DFT results

tetragonal indium phosphate [I4$_1$/amd]; PBEsol; a-axis length 6.707 Å; unit-cell parameter c 5.906 Å; ρ 5.245 g/cm³; nearest-neighbor distance averaged over all atoms 1.662 Å; minimum distance from In to any other atom 2.213 Å; vs experiment: InPO4 (orthorhombic, Cmcm): density = 4.9 g/cm³ (298 K)
LaSc2In3 [P4/mmm]; r2SCAN; a-axis length 3.652 Å; unit-cell parameter c 11.26 Å; ρ 6.340 g/cm³; nearest-neighbor distance averaged over all atoms 3.142 Å; average bond length from In to its 13 closest atoms 3.346 Å
tetragonal Ti-Al-Ag compound Ti$_2$AlAg [P4/mmm]; r2SCAN; a-axis length 3.939 Å; unit-cell parameter c 4.219 Å; ρ 5.851 g/cm³; nearest-neighbor distance averaged over all atoms 2.785 Å
BaAg2Si2 [I4/mmm], +2% biaxial strain in the (110) plane; r2SCAN; a-axis length 4.586 Å; unit-cell parameter c 10.63 Å; ρ 6.084 g/cm³; nearest-neighbor distance averaged over all atoms 2.724 Å; shortest Si nearest-neighbour distance 2.389 Å; largest Si–ligand distance in the first coordination shell 2.720 Å
tetragonal Fr$_2$PtH$_2$ (francium platinum hydride) [I4/mmm]; r2SCAN; a-axis length 4.520 Å; unit-cell parameter c 13.61 Å; ρ 7.679 g/cm³; nearest-neighbor distance averaged over all atoms 2.279 Å; average bond length from Fr to its 5 closest atoms 3.217 Å
orthorhombic Ti-Co-Cu compound Ti$_4$Co$_3$Cu [Pmmm]; r2SCAN (remark: doubtful); a-axis length 3.010 Å; b 4.265 Å; unit-cell parameter c 8.491 Å; ρ 6.579 g/cm³; nearest-neighbor distance averaged over all atoms 2.592 Å
chalcopyrite copper gallium diselenide; HSE06; a-axis length 5.650 Å; unit-cell parameter c 11.11 Å; ρ 5.454 g/cm³; nearest-neighbor distance averaged over all atoms 2.431 Å; average bond length from Se to its 4 closest atoms 2.433 Å; vs experiment: a = 5.614 Å, density = 5.56 g/cm³ (chalcopyrite)
Sc2Se3 [P21/m]; r2SCAN; a-axis length 6.728 Å; b 3.865 Å; unit-cell parameter c 9.745 Å; ρ 4.384 g/cm³; nearest-neighbor distance averaged over all atoms 2.643 Å; angle between the a and c axes of the conventional cell 102.3 degrees; vs experiment: Sc2Se3 (Sc2S3 type, orthorhombic, Fddd): density = 4.55 g/cm³ (298 K)
Rb4HFBr2 [P2/m]; r2SCAN; a-axis length 7.742 Å; b 4.477 Å; unit-cell parameter c 7.878 Å; ρ 3.357 g/cm³; nearest-neighbor distance averaged over all atoms 3.076 Å; angle between the a and c axes of the conventional cell 109.1 degrees
monoclinic Pt$_2$VSe$_4$Te$_2$ [C2/m]; rVV10; a-axis length 6.754 Å; b 11.41 Å; unit-cell parameter c 5.561 Å; ρ 7.855 g/cm³; nearest-neighbor distance averaged over all atoms 2.604 Å; angle between the a and c axes of the conventional cell 92.92 degrees
beta-CuCNS [R3m]; HSE06; a-axis length 3.891 Å; unit-cell parameter c 16.42 Å; ρ 2.814 g/cm³; nearest-neighbor distance averaged over all atoms 1.476 Å; mean nearest-neighbor distance d$_{NN}$(Cu) 1.927 Å; vs experiment: a = 3.856, c = 16.453 Å (β, 3R, single crystal, X-ray diffraction); CuCNS (phase not stated): density = 2.85 g/cm³ (described as amorphous powder)
ScNiAl [P-62m]; r2SCAN; a-axis length 6.766 Å; unit-cell parameter c 3.573 Å; ρ 4.593 g/cm³; nearest-neighbor distance averaged over all atoms 2.568 Å
monoclinic CdSn$_2$I$_6$ (cadmium tin iodide) [C2/m], +0.5% axial strain in the [100] direction; r2SCAN+rVV10; a-axis length 16.11 Å; b 4.379 Å; unit-cell parameter c 10.35 Å; ρ 5.210 g/cm³; nearest-neighbor distance averaged over all atoms 3.079 Å; shortest Cd nearest-neighbour distance 3.006 Å
CdGeAsSb [Cc], -1% biaxial strain in the (100) plane; PBEsol; a-axis length 8.719 Å; b 8.616 Å; unit-cell parameter c 7.171 Å; ρ 5.767 g/cm³; nearest-neighbor distance averaged over all atoms 2.533 Å; shortest Ge nearest-neighbour distance 2.446 Å
rhombohedral Co-Ni-Cu compound CoNi$_2$Cu [R$\bar{3}$m]; r2SCAN; a-axis length 2.470 Å; unit-cell parameter c 24.49 Å; ρ 9.238 g/cm³; nearest-neighbor distance averaged over all atoms 2.462 Å
In4NPAs2 [R3m], +1% uniaxial strain along [1-100]; r2SCAN; a-axis length 4.116 Å; unit-cell parameter c 40.31 Å; ρ 5.551 g/cm³; nearest-neighbor distance averaged over all atoms 2.441 Å; shortest P nearest-neighbour distance 2.526 Å; largest P–ligand distance in the first coordination shell 2.562 Å
rhombohedral K$_2$H$_6$GeO$_6$ [R$\bar{3}$]; PBEsol; a-axis length 6.491 Å; ρ 2.961 g/cm³; nearest-neighbor distance averaged over all atoms 1.271 Å
rhombohedral B$_2$NP [R3m]; r2SCAN; a-axis length 2.915 Å; unit-cell parameter c 28.54 Å; ρ 3.158 g/cm³; nearest-neighbor distance averaged over all atoms 1.688 Å; shortest N nearest-neighbour distance 1.537 Å; largest N–ligand distance in the first coordination shell 1.757 Å
tetragonal Sc$_3$InN$_4$ (scandium indium nitride) [I4/mmm], -2% axial strain in the [001] direction; r2SCAN; a-axis length 4.572 Å; unit-cell parameter c 8.941 Å; ρ 5.433 g/cm³; nearest-neighbor distance averaged over all atoms 2.216 Å; shortest Sc nearest-neighbour distance 2.168 Å; largest Sc–ligand distance in the first coordination shell 2.287 Å
Cd3Zn3SeTe5 [P3m1], at 1.5 GPa; HSE06; a-axis length 4.378 Å; unit-cell parameter c 21.79 Å; ρ 5.741 g/cm³; nearest-neighbor distance averaged over all atoms 2.660 Å; shortest Se nearest-neighbour distance 2.457 Å; largest Se–ligand distance in the first coordination shell 2.608 Å
tetragonal Ta-Zn-Al compound TaZnAl$_2$ [I4/mmm]; r2SCAN; a-axis length 3.810 Å; unit-cell parameter c 8.602 Å; ρ 7.987 g/cm³; nearest-neighbor distance averaged over all atoms 2.694 Å
orthorhombic ZnCdSeTe [Pmm2], +3% biaxial strain parallel to (001); r2SCAN; a-axis length 4.418 Å; b 4.475 Å; unit-cell parameter c 5.911 Å; ρ 5.461 g/cm³; nearest-neighbor distance averaged over all atoms 2.606 Å; shortest Cd nearest-neighbour distance 2.683 Å
rhombohedral thallium arsenic selenide [R3m]; PBEsol; a-axis length 9.780 Å; unit-cell parameter c 7.054 Å; ρ 7.886 g/cm³; nearest-neighbor distance averaged over all atoms 2.715 Å; vs experiment: a = 9.87, c = 7.094 Å (single crystal), density = 7.83 g/cm³
RhBr3 [C2/m], at 2 GPa; HSE06+D3; a-axis length 6.212 Å; b 10.77 Å; unit-cell parameter c 6.171 Å; ρ 5.811 g/cm³; nearest-neighbor distance averaged over all atoms 2.458 Å; shortest Rh nearest-neighbour distance 2.456 Å; vs experiment: RhBr3 (C2/m): a = 6.27, b = 10.85, c = 6.35 Å (cell quoted from ICSD 28245, on the paper's own axes); RhBr3 (monoclinic, C2/m) at ambient pressure: density = 5.56 g/cm³